Calculated properties

Task: estimate the PBEsol+D3(BJ) result for Ga2SeS in P6_3mc.
Answer: average volume per atom 21.9 Å³/atom

Q: What does DFT-LDA give for Ca3SiO in Pm-3m?
A: The average volume per atom is 19.5 Å³/atom.
In the lab, Ca3SiO (Pnma) shows a volume of 20.98 Å³/atom (diffraction).

Q: What does vdW-DF give for body-centered cubic sodium?
A: The average volume per atom is 37.3 Å³/atom.
Experiment gives Na (Im-3m) a volume of 37.98 Å³/atom (78 K, diffraction).

Task: estimate the SevenNet-l3i5 (machine-learned potential) result for AlGa3O6 in Cm.
Answer: average volume per atom 10.6 Å³/atom